formula & symmetry & case & experiment & theory & remark & result \\
\hline
PbZn3Te4 & P3m1 & - & - & HSE06@PBE & - & calculated band gap 1.41 eV \\
Y2Bi2Se3Te3 & Cm & - & - & r2SCAN+D3(BJ) & - & electron effective mass 0.27 m_e \\
Li5In4 & P-3m1 & +2.4% uniaxial strain along [11-20] & - & r2SCAN meta-GGA & - & lattice constant a 4.749 Å; lattice constant c 8.834 Å; density 4.684 g/cm³; longest distance from In to its first shell of neighbours 3.539 Å; mean transverse strain -0.410 % \\
Na2O & Pnma & +3% uniaxial strain along [100] & - & DFT-LDA & doubtful: it includes the strain energy of another functional's geometry & energy relative to the unstrained cell 9.639 meV/atom \\
PtSn4 & P4/nbm & - & - & DFT (PBEsol) & - & formation energy -0.32 eV/atom \\
TiVO4 & P-42_1m & +3% biaxial strain in the (100) plane & - & DFT (PBEsol) & - & lattice constant c 5.959 Å; density 4.376 g/cm³; mean distance to the nearest neighbour 1.901 Å; shortest distance from V to its first shell of neighbours 1.878 Å; longest distance from V to its first shell of neighbours 1.988 Å; strain normal to the (100) plane -3.665 % \\
AlGa3N4 & P3m1 & -2.25% uniaxial strain along [11-20] & - & AM05 & - & hole mass (harmonic mean over directions) 0.501 m_e; energy relative to the unstrained cell 5.325 meV/atom; uniaxial stress, positive in tension -6.782 GPa \\
SnGeC14 & Imm2 & - & - & PET-MAD-S 1.6 (machine-learned potential) & - & bulk modulus 280 GPa \\
Zr3NbMo2N6 & Cm & +1% biaxial strain in the (010) plane & - & DFT (PBEsol) & - & density of states within about 0.4 eV of the Fermi level 0.344 states/eV per atom; energy relative to the unstrained cell 3.973 meV/atom; mean in-plane stress, positive in tension 5.680 GPa \\
HfSnGe2O8 & Cmm2 & - & - & DFT (PBEsol) & - & formation energy -2.19 eV/atom \\
CaPbF4 & R-3m & - & - & DFT (PBEsol) & without LO-TO splitting & highest zone-center phonon 323 cm-1 \\
GeZrO3 & Amm2 & on the lattice of GeSnO3 & - & DFT (PBEsol) & - & electron effective mass 0.50 m_e \\
RbMn2F5 & Imma & - & - & PBE+U & - & formation energy -2.88 eV/atom \\
rutile MgF2 & P4_2/mnm & -1% biaxial strain in the (001) plane & unstrained MgF2 (P42/mnm): highest zone-centre phonon 515 cm⁻¹ (polarized Raman scattering at room temperature) & DFT (PBE) & without LO-TO splitting & highest zone-center phonon 507 cm-1 \\
SiO2 & Pna21 & +2.25% shear strain between [100] and [010] & - & non-SCC DFTB (tight binding) & - & energy relative to the unstrained cell 0.576 meV/atom; shear stress 0.594 GPa \\
ScNb3 & P2/m & -1% uniaxial strain along [100] & - & r2SCAN meta-GGA & - & density of states within about 0.2 eV of the Fermi level 1.246 states/eV per atom \\
Na2LiCoF6 & P2_1/c & - & - & r2SCAN meta-GGA & - & magnetic moment 0.00 μB/atom \\
MnFe2Pt2Ni7 & Pmmm & - & - & DFT-LDA & - & calculated band gap 0.00 eV \\
RuCoNi2Si8 & P4mm & -1.5% biaxial strain in the (100) plane & - & PET-OMat-S (machine-learned potential) & - & energy relative to the unstrained cell 4.018 meV/atom; mean in-plane stress, positive in tension -3.237 GPa \\
Sn4S2SeTe & Pm & -0.5% biaxial strain in the (001) plane & - & HSE06@PBE & - & calculated smallest direct gap 1.116 eV \\
Ga3N2As & P3m1 & +0.5% biaxial strain in the (0001) plane & - & MS2 & - & density of states within about 0.2 eV of the Fermi level 0.097 states/eV per atom \\
Cs2LiInI6 & P4/mmm & - & - & MACE-MPA-0 (machine-learned potential) & without LO-TO splitting & highest zone-center phonon 166 cm-1 \\
MnNiP2S6 & C2 & - & - & rev-vdW-DF2 & - & volume 19.0 Å³/atom \\
Ta2O5 & Pmmn & -1.5% uniaxial strain along [001], other dimensions held & - & DFT (PBE) & - & electron effective mass 0.42 m_e \\